formula; symmetry; case; theory; remark; result; expt.
orthorhombic KTe; Pbam; -2.4% biaxial strain in the (001) plane, other dimensions held; DFT-LDA; -; "energy relative to the unstrained cell 6.227 meV/atom; mean in-plane stress, positive in tension -1.366 GPa"; -
GaAlAsSb; Pmm2; -; PET-OMAD-S (machine-learned potential); -; formation energy -0.22 eV/atom; -
trigonal Zr3SnSTe7; P3m1; -; r²SCAN+rVV10; without LO-TO splitting; highest zone-center phonon frequency 269 cm-1; -
NaCl-type GaN; -; -1% biaxial strain in the (111) plane; MS2; -; volume 9.4 Å³/atom; unstrained GaN (P63mc): volume 11.52 Å³/atom (diffraction)
cubic PtSi2; Fm-3m; -; GGA-PBEsol; -; "density of states within about 0.4 eV of the Fermi level 0.314 states/eV per atom; highest zone-centre vibration of the computed cell 411.0 cm⁻¹"; -
orthorhombic VNbO5; Pmn21; -; OFR2; -; hole mass (harmonic mean over directions) 2.202 m_e; -
hexagonal YAgO2; P63/mmc; -; r²SCAN; -; "density 6.695 g/cm³; mean distance to the nearest neighbour 2.354 Å; lattice constant a 3.445 Å; lattice constant c 11.04 Å; mean distance from the Ag site to its 6 nearest neighbours 2.586 Å"; -
CaCu2Sn2; C2/m; -1.5% uniaxial strain along [001], other dimensions held; HSE; -; lowest optical phonon at the zone centre (negative if imaginary) 97.15 cm⁻¹; -